Calculated properties

Within HSE, CrHgO2 (R-3m) (spins up-up-down-down) is found to have a computed bandgap energy of 0.00 eV.
Within rVV10, C12H11Cl3CoN6 (P-1) (at 0.5 GPa) is found to have a computed bandgap energy of 1.16 eV.
Co2Ni3 (I4/mmm) (on the lattice of Rh2Ni3) was studied in GGA-PBEsol, where its computed bandgap energy equals 0.00 eV.
Nb2W2CN2 (C2) (Imm2 order) was studied in DFT-LDA, where its computed bandgap energy equals 0.00 eV.
Within r2SCAN+SOC, Nb3MoC4 (I4/mmm) is found to have a computed bandgap energy of 0.00 eV.
Within WC, Ca3Au2Zn2Sb4 (P-3m1) (+2.4% biaxial strain in the (0001) plane) is found to have a computed bandgap energy of 0.00 eV.
orthorhombic AgCNS (Pnnm) (+1% uniaxial strain along [001]) was studied in GW (G₀W₀@r2SCAN), where its computed bandgap energy equals 3.89 eV. Measurements on AgCNS (C2/c) find a band gap of 3.4 eV (powder, nanostructure, diffuse reflectance).
BiAlO3 (R3m) was studied in HSE, where its computed bandgap energy equals 4.14 eV.
AuHg2GaSe3S (Cm) was studied in TASK, where its computed bandgap energy equals 0.50 eV.
Within HSE, CsZnF3 (Pm-3m) is found to have a computed bandgap energy of 6.15 eV.
Within HSE, AgSbO2 (R-3m) is found to have a computed bandgap energy of 0.00 eV.
Within HSE06@PBE, ordered Hf0.25Zr0.75O2 (P1) (+1.5% biaxial strain in the (001) plane) is found to have a computed bandgap energy of 5.75 eV.